CuNi5Zn2 (I4/mmm) | HSEsol | volume 11 Å³ per atom
V$_{5}$Ru$_{2}$Fe (I4/mmm), +2% axial strain in the [001] direction | PBEsol | volume 13 Å³ per atom
Mg$_{2}$InSbN$_{4}$ (Pmn2$_{1}$) | r²SCAN | volume 14 Å³ per atom
La4Ti3O12 (R-3) | HSE06 | volume 12 Å³ per atom; vs lab value: volume = 12.33 Å³/atom (diffraction)
C$_{7}$H$_{6}$IN$_{3}$O$_{4}$S$_{2}$ (P1) | r2SCAN+D3(BJ) | volume 12 Å³ per atom
U2Fe2Ga (P4/mbm) | PET-OMat-S (machine-learned potential) | volume 17 Å³ per atom
Au3AgPb4 (R3m) | PBEsol | volume 23 Å³ per atom
V$_{4}$Mn (R-3m) | PBEsol | volume 12 Å³ per atom
CsIrS2 (P63/mmc) | r²SCAN | volume 22 Å³ per atom
gamma′-NbCo$_{3}$ | PET-MAD-S 1.6 (machine-learned potential) | volume 12 Å³ per atom
ordered Sc$_{2}$Cd$_{0.5}$Zn$_{0.5}$Cu (R-3m), (0001) biaxial strain, ε = +1.5% | HSEsol+SOC | volume 19 Å³ per atom
NbZr$_{2}$Ru$_{4}$Ge$_{2}$Si$_{2}$ (Immm) | HISS | volume 15 Å³ per atom
ordered In$_{0.75}$Al$_{0.25}$P (R-3m), -1.5% axial strain in the [0001] direction | r²SCAN | volume 19 Å³ per atom
AgGaSe$_{2}$O$_{8}$ (C2/m), +2.4% axial strain in the [001] direction | MACE-MPA-0 (machine-learned potential) | volume 15 Å³ per atom
Ba$_{3}$Sr$_{2}$CaPd$_{3}$Ag$_{3}$ (C2), (100) biaxial strain, ε = +2% | r²SCAN | volume 31 Å³ per atom
ordered ZrNBr$_{0.25}$Cl$_{0.25}$I$_{0.5}$ (Aem2) | rev-vdW-DF2 | volume 23 Å³ per atom